r²SCAN run on RhZr32Te31 [Cm], NM calculation finished: heat of formation = -0.98 eV atom⁻¹
r2SCAN+rVV10 run on Li2CdSnSe4 [I-42m] finished: heat of formation = -0.91 eV atom⁻¹
r²SCAN run on ScNbC2 [R-3m] finished: heat of formation = -0.74 eV atom⁻¹
r²SCAN run on SrAu2 [Imma] finished: heat of formation = -0.79 eV atom⁻¹
r²SCAN run on PdAsTe [P213] finished: heat of formation = -0.31 eV atom⁻¹
r²SCAN run on Cu2ScO4 [C2/c] finished: heat of formation = -1.82 eV atom⁻¹
r2SCAN+rVV10 run on YCu [Pm-3m] finished: heat of formation = -0.21 eV atom⁻¹; vs measured: formation enthalpy = -39 kJ/mol
HSE run on Sr3Al2O6 [I-4] finished: heat of formation = -3.04 eV atom⁻¹; vs measured: Sr3Al2O6 (Pa-3): formation enthalpy = -3544.7 kJ/mol, or -3.3398 eV/atom (298 K)
GGA-PBEsol run on Hf5Ge3 [P63/mcm] finished: heat of formation = -0.75 eV atom⁻¹
r2SCAN+U run on Li2Mn2Si2O7 [Ama2] finished: heat of formation = -2.63 eV atom⁻¹
r²SCAN run on Zr2TiN2 [C2/m] finished: heat of formation = -1.64 eV atom⁻¹
r2SCAN+rVV10 run on Mg3ZrCd4 [P4/mmm] finished: heat of formation = -0.12 eV atom⁻¹
r2SCAN+rVV10 run on Y5Pd2Te2 [Cmce] finished: heat of formation = -1.10 eV atom⁻¹
HSE06+D3 run on CdZn2Te3 [Cc] finished: heat of formation = -0.51 eV atom⁻¹
r2SCAN+rVV10 run on Ge3Te4 [R-3m] finished: heat of formation = -0.03 eV atom⁻¹
r²SCAN run on Zr35N40S [P1], NM calculation finished: heat of formation = -1.83 eV atom⁻¹
HSE run on rocksalt-derived Mg2NbN3 [C2/m] finished: heat of formation = -1.09 eV atom⁻¹
r2SCAN+D4 run on TaTeS [P-3m1] finished: heat of formation = -0.75 eV atom⁻¹
r2SCAN+rVV10 run on olivine-type Mg2SiS4 [Pnma] finished: heat of formation = -1.34 eV atom⁻¹
r2SCAN+rVV10 run on orthorhombic I finished: heat of formation = 0.00 eV atom⁻¹
r2SCAN+U run on KFeMo2O8 [C2/c] finished: heat of formation = -1.98 eV atom⁻¹
r²SCAN run on V8Tc [I4/mmm] finished: heat of formation = -0.14 eV atom⁻¹
r²SCAN run on VFeCo4Ga2 [R-3m] finished: heat of formation = -0.28 eV atom⁻¹
GGA-PBEsol run on hexagonal C40 TiSi2 finished: heat of formation = -0.65 eV atom⁻¹; vs measured: TiSi2 (Fddd): formation enthalpy = -170.9 kJ/mol (powder, high-temperature calorimetry)